According to PBE, TaSi3Ge4 (P-43m) has a formation energy of 0.42 eV/atom. At the HSE03 level, MgMn2Se4 (Fd-3m) (remark: doubtful: the run may have ended in a false, metastable or unconverged electronic or spin state) shows a largest spin moment on one atom of 2.233 μB. According to PET-MAD-S 1.6 (machine-learned potential), HfTi2NbN4 (P4mm) (biaxial ε_∥ = +0.75%, (100) plane) has a volume of 10.6 Å³/atom. According to PBE, Y6InGaN8 (C2/m) has a hole mass (harmonic mean over directions) of 0.643 m_e. At the r2SCAN level, Ag2AlGaS4 (I-4) shows a hole mass (harmonic mean over directions) of 0.742 m_e, a shear modulus (Hill average) of 20.33 GPa, a Young's modulus (Hill average) of 55.57 GPa, an elastic constant C11 of 91.17 GPa and an elastic constant C12 of 60.75 GPa. According to LDA, a sheet of ScTeCl (+2% uniaxial strain along a shortest lattice vector, other dimensions held) has an electron effective mass of 0.89 m_e. According to LDA, Hg5S4Te (I-4m2) has a lowest optical phonon at the zone centre (negative if imaginary) of 10.98 cm⁻¹. At the WC level, InCuS2 (P3m1) shows a volume of 19.2 Å³/atom. When InCuS2 (I-42d) is measured, the volume is 21.20 Å³/atom (diffraction). According to PBE, ZrSiGe2 (P3m1) (remark: without LO-TO splitting) has a highest zone-center phonon of 379 cm-1. According to PBE, FeCoNi (I4mm) (biaxial ε_∥ = -1%, (100) plane) has a magnetic moment of 1.63 μB/atom. Experimentally, unstrained Fe0.3333Co0.3333Ni0.3333 (alloy, Fm-3m) has a saturation moment per atom of 1.7 μB (5 K, SQUID magnetometry). At the PBE level, InAlP2 (P-4m2) (biaxial ε_∥ = +1.6%, (001) plane) shows a lowest optical phonon at the zone centre (negative if imaginary) of 103.8 cm⁻¹. At the PBE level, Na4Cl3Br (I4/mmm) (biaxial ε_∥ = +1.5%, (100) plane) shows a static dielectric constant of 7.7. At the PBE+D3(BJ) level, AlB5N6 (Amm2) (3 GPa) (remark: doubtful) shows a hole mass (harmonic mean over directions) of 1.121 m_e. According to PBE, MnTe2 (Pa-3) (+3% biaxial strain in the (110) plane, other dimensions held) has a magnetic moment of 1.10 μB/atom. According to PBE, LaYLu2O6 (Pm) has a formation energy of -3.45 eV/atom. At the PET-OMat-S (machine-learned potential) level, InBSb2 (P3m1) shows a bulk modulus of 45 GPa. According to GFN1-xTB (tight binding), WSSe (R3m) has a bulk modulus of 61 GPa. At the PET-OMat-S+D3(BJ) (machine-learned potential) level, InGa2Al3Sb6 (Pm) shows a bulk modulus of 50 GPa. At the PBEsol level, BaHfCCl (R3m) shows a density of states within about 0.2 eV of the Fermi level of 0.336 states/eV per atom and a mean Fermi velocity of 5.348 10⁵ m/s. According to GLLB-SC, MgZnO2 (P3m1) (biaxial ε_∥ = +1%, (0001) plane) (remark: doubtful) has a hole mass (harmonic mean over directions) of 1.013 m_e. At the PBE level, PbSiGe2 (P3m1) (remark: doubtful: it includes the strain energy of another functional's geometry) shows a formation energy of 0.28 eV/atom. At the PET-OMat-S (machine-learned potential) level, PtPdSn2 (P-3m1) shows a volume of 20.8 Å³/atom. At the PBEsol level, cubic Laves phase ZrNi2 shows a lattice constant a of 6.873 Å, a density of 8.534 g/cm³, a mean distance to the nearest neighbour of 2.570 Å, a shortest distance from Zr to its first shell of neighbours of 2.850 Å and a longest distance from Zr to its first shell of neighbours of 2.976 Å. Experiment gives ZrNi2 (Fd-3m) a = 6.925 Å (MgCu2 type (C15)). At the r2SCAN+rVV10 level, Sn2PbSiO8 (P2) shows a formation energy of -1.86 eV/atom.